DFT results

Calculations on Al6 Cu2 Pt3 Rh1 (space group I4mm, no. 107) (under biaxial strain of -2% in the (001) plane) with PET-OMat-S (machine-learned potential) yield a volume of 14.0 Å³ per atom. Calculations on Br1 I1 P2 Pb4 (space group P2/m, no. 10) with r2SCAN meta-GGA yield a volume of 30.8 Å³ per atom. With HSE06 hybrid DFT, we obtain for Al5P4Sb (space group I-4) a volume of 22.0 Å³ per atom. With GGA-PBEsol, we obtain for Ca1 F6 In1 Mn1 (space group P312, no. 149) (remark: doubtful) a volume of 16.6 Å³ per atom. With r2SCAN+D3(BJ)-ATM, we obtain for Mg2ScWO6 (space group C2/m) a volume of 11.0 Å³ per atom. Calculations on In1 Sb1 Sn1 (space group P3m1, no. 156) (uniaxially strained by +1.5% along [0001]) with r2SCAN meta-GGA yield a volume of 29.7 Å³ per atom. With PET-OMAD-S+D3(BJ) (machine-learned potential), we obtain for Se1 Te2 (space group R3m, no. 160) (under biaxial strain of +2.4% in the (0001) plane) a volume of 27.6 Å³ per atom. With WC, we obtain for wurtzite ZnSe (space group P6_3mc, no. 186) (under biaxial strain of -3% in the (10-10) plane) a volume of 22.3 Å³ per atom. In experiments on unstrained ZnSe (P63mc), the volume is 22.39 Å³/atom (diffraction). With EAM (force field), we obtain for Pd1 Pt6 Ti1 (space group P4/mmm, no. 123) (under biaxial strain of +2% in the (001) plane) a volume of 15.4 Å³ per atom. Calculations on Al1 B4 P5 (space group R3m, no. 160) with HISS yield a volume of 13.0 Å³ per atom. With r2SCAN meta-GGA, we obtain for Br1 Cl3 Na4 (space group Amm2, no. 38) a volume of 31.9 Å³ per atom. Calculations on InGa3P4 (space group P3m1) (-2.4% biaxial strain in the (10-10) plane) with GFN1-xTB (tight binding) yield a volume of 22.5 Å³ per atom.